monoclinic SiGe [Cm, No. 8] / DFT (LDA) / volume per atom: 22 Å^3/atom
zinc-blende AlP / DFT-PBE / volume per atom: 21 Å^3/atom
tetragonal Hf2PtCu [P4/mmm, No. 123] / DFT-PBE / volume per atom: 18 Å^3/atom
AlGaN2 [P3m1] / optB86b-vdW / volume per atom: 11 Å^3/atom
trigonal TiWSe2 [P-3m1, No. 164] / DFT-PBE / volume per atom: 17 Å^3/atom
trigonal Zn2PCl [P3m1, No. 156], (0001) biaxial strain, ε = -3.6% / PBE+D3(BJ) / volume per atom: 21 Å^3/atom
ε-ZrH2 / DFT-r2SCAN / volume per atom: 9 Å^3/atom [experiment: volume 9.13 Å³/atom (diffraction)]
rhombohedral CuAlSSe [R3m, No. 160], (11-20) biaxial strain, ε = -0.75% / DFT-PBE / volume per atom: 21 Å^3/atom
orthorhombic Fe4Co [Fmmm, No. 69], (001) biaxial strain, ε = +2% / DFT-PBEsol / volume per atom: 11 Å^3/atom
cubic Ge2HfTiO6 [Fm-3m, No. 225] / DFT-PBE / volume per atom: 13 Å^3/atom
rhombohedral CrMoC2 [R-3m, No. 166], (0001) biaxial strain, ε = -2% / DFT-PBE / volume per atom: 9 Å^3/atom
rhombohedral PbGeAs2 [R3m, No. 160] / DFT-PBE / volume per atom: 30 Å^3/atom
CdI2-type FeBr2 [P-3m1], +1% uniaxial strain along [11-20] / rev-vdW-DF2 / volume per atom: 24 Å^3/atom [experiment: unstrained FeBr2 (P-3m1): volume 25.63 Å³/atom (293 K, diffraction)]
tetragonal Fe3Co2Cu7 [P-4m2, No. 115] / MACE-MPA-0 (machine-learned potential) / volume per atom: 12 Å^3/atom
LiBGeO4 [I-4] / r2SCAN+D3(BJ) / volume per atom: 10 Å^3/atom [experiment: volume 9.99 Å³/atom (diffraction)]
trigonal InBNSb [P3m1, No. 156], (0001) biaxial strain, ε = +2.4% / DFT (LDA) / volume per atom: 17 Å^3/atom
trigonal GaAlNAs [P3m1, No. 156], +0.75% uniaxial strain parallel to [0001] / DFT-PBE / volume per atom: 17 Å^3/atom
B1 AgBr / DFT (LDA) / volume per atom: 22 Å^3/atom [experiment: volume 24.07 Å³/atom (diffraction)]
Mg4As2O9 [P-3], at 2 GPa / DFT-PBE / volume per atom: 10 Å^3/atom
cubic Sc3BSn [Pm-3m, No. 221], -1% uniaxial strain parallel to [111] / DFT-PBEsol / volume per atom: 19 Å^3/atom [experiment: unstrained Sc3BSn (Pm-3m): volume 19.10 Å³/atom (diffraction)]
rock-salt ScN [Fm-3m] / DFT-PBE / volume per atom: 12 Å^3/atom [experiment: volume 10.94 Å³/atom (diffraction)]
rock-salt TaC, under 7.5 GPa / PET-OMAD-S (machine-learned potential) / volume per atom: 11 Å^3/atom [experiment: TaC (Fm-3m) at ambient pressure: volume 11.04 Å³/atom (diffraction)]
monoclinic GeSi2 [Cm, No. 8], under 6 GPa / DFT-PBE / volume per atom: 20 Å^3/atom
tetragonal Ti4CoNiCu2 [P4mm, No. 99], (110) biaxial strain, ε = +1.2% / SevenNet-l3i5 (machine-learned potential) / volume per atom: 14 Å^3/atom